The Br$_\text{Se}$ defect in a sheet of TiSSe (14.3% Br doping) was studied in GGA-PBE (remark: doubtful), where its work function equals 5.31 eV.
Within LDA, a 2D slab of 4H-GaSe (1-layer slab) is found to have a calculated smallest direct gap of 1.972 eV. When GaSe (P63mc) is measured, the band gap is 3.5 eV (film, 1 layer, 77 K, scanning tunnelling spectroscopy).
The (10-10) surface of wurtzite InSb [P63mc] (4.0 Å film) was studied in HSE06+D3(BJ), where its electron affinity equals 3.40 eV. Experiment gives InSb (F-43m) an electron affinity of 4.59 eV (300 K).
Ga$_3$P$_2$As [#44] was studied in GLLB-SC, where its calculated band gap equals 2.24 eV.
Within rev-vdW-DF2, a 2D sheet of GeBiSbTe4 [R3m, No. 160] (1-layer slab) (remark: doubtful) is found to have an ionization potential of 5.39 eV.
Within LDA, MgZnO$_2$ (10-10) [#166] (5.2 Å slab) is found to have a calculated smallest direct gap of 0.640 eV. As measured, MgZnO2 (alloy, P63mc) has a band gap of 4.5 eV (film).
CdZnSe$_2$ (11-20) [#156] (8.3 Å slab) was studied in GGA-PBE (remark: doubtful: it includes the strain energy of another functional's geometry), where its surface energy equals 0.20 J/m².
Within GGA-PBEsol, HfTiN (100) [#65] (10.4 Å slab) is found to have a surface energy of 2.31 J/m².
Within LDA, In$_2$GaAlSb$_3$As [#25] is found to have a mean distance from As to its 4 nearest neighbours of 2.570 Å.
The O$_\text{N}$ defect (site 2 of 4) in Hf$_3$Nb$_5$N$_8$ [#25] (on 1 of 16 sublattice sites) was studied in r²SCAN, where its density of states within about 0.4 eV of the Fermi level equals 0.276 states/eV per atom.
Au$_2$AlGa$_3$ [#224] was studied in GGA-PBEsol, where its density of states within about 0.4 eV of the Fermi level equals 0.314 states/eV per atom and its energy of mixing from AuAl2 and AuGa2 in the Fm-3m structure equals 12.95 meV/atom.
IrCoNiSi$_6$ (100) [#107] (7.7 Å slab) was studied in revPBE, where its density of states within about 0.2 eV of the Fermi level equals 0.331 states/eV per atom.
Within GGA-PBEsol, GeSiC (11-20) [#156] (8.3 Å slab) is found to have a work function of 4.62 eV.
The H$_\text{i}$[0] defect in cubic Laves phase ZrV$_2$ (24-atom simulation cell) was studied in r²SCAN, where its largest shift of a host atom equals 0.107 Å.
Within LDA, the (110) surface of VFeSb [F-43m] (8.2 Å film) (remark: doubtful: it includes the strain energy of another functional's geometry) is found to have a surface energy of 2.28 J/m².
In$_2$GaAlAs$_4$ [#6] was studied in GGA-PBE, where its density equals 4.893 g/cm³, its mean distance to the nearest neighbour equals 2.536 Å, its lattice constant a equals 6.940 Å, its lattice constant b equals 4.205 Å, its lattice constant c equals 7.281 Å and its β of the conventional cell equals 90.01 °.
CaF2-type CoSi$_2$ (111) (9.2 Å slab) was studied in GGA-PBEsol, where its surface energy equals 1.76 J/m².
CoNiSi$_2$ (110) [#25] (4.4 Å slab) was studied in GGA-PBE, where its work function equals 4.90 eV.
Within GGA-PBEsol, P substituting for S in CdAl2S4 [I41/amd] (1 in 16) is found to have a lattice constant a of 7.231 Å, a lattice constant c of 10.35 Å, a mean distance from the doped site to its 4 nearest neighbours of 2.445 Å and a change in volume per atom of 0.409 %.
Within GGA-PBE, the V$_\text{Se}$[0] defect in spinel Sc$_2$MnSe$_4$ (28-atom simulation cell) (remark: doubtful: the moment doesn't fit the electron count, so bands are partly filled on this k-mesh) is found to have a net spin moment of the cell of 18.12 μB and a largest spin moment on one atom of 4.201 μB.
Within PBE0, Cd$_2$P$_2$O$_7$ [#12] is found to have a calculated band gap of 5.41 eV.
Within GGA-PBEsol, orthorhombic NiGe is found to have an energy of formation of -0.37 eV per atom.
The (001) surface of HfTiO4 [C2/m] (14.5 Å film) was studied in GGA-PBEsol, where its ionization potential equals 6.89 eV.
The (100) surface of TeSe [C2] (22.3 Å film) was studied in GGA-PBEsol, where its ionization potential equals 5.11 eV.
InSc$_3$O$_6$ [#146] was studied in GGA-PBE, where its mean electron mass equals 0.62 electron masses.
Within SevenNet-l3i5 (machine-learned potential), NiAs-type NiTe [#194] is found to have a volume of 18.5 Å³ per atom. When NiTe (P63/mmc) is measured, the volume is 18.45 Å³/atom (diffraction).
Within r²SCAN, a neutral Se vacancy in NaCuSe [P4/nmm] (24-atom cell) is found to have a calculated widest gap near the Fermi level of 1.091 eV and a calculated gap between filled and empty levels of 1.091 eV.
The V$_\text{Sn}$[0] defect in SrAg$_2$Sn$_2$ [#139] (25-atom cell, chemical potentials of the pure elements) was studied in LDA, where its defect formation energy equals 1.36 eV.
Within PET-OMat-S (machine-learned potential), Pb2TeS [P4/mmm] is found to have an energy of formation of -0.41 eV per atom.
Within GGA-PBEsol, HfTiGe2Si2 [F222] (remark: without LO-TO splitting) is found to have a top optical phonon of 342 cm⁻¹.
Within GGA-PBEsol, MgSiO$_3$ (100) [#12] (10.3 Å slab) is found to have a mean distance to the nearest neighbour of 1.774 Å, a distance between the film's outermost nuclei of 9.231 Å and a shortest distance between two atoms of 1.625 Å.
Within HSE06@PBE, GeSiO$_4$ (010) [#65] (6.1 Å slab) is found to have a calculated smallest direct gap of 4.397 eV.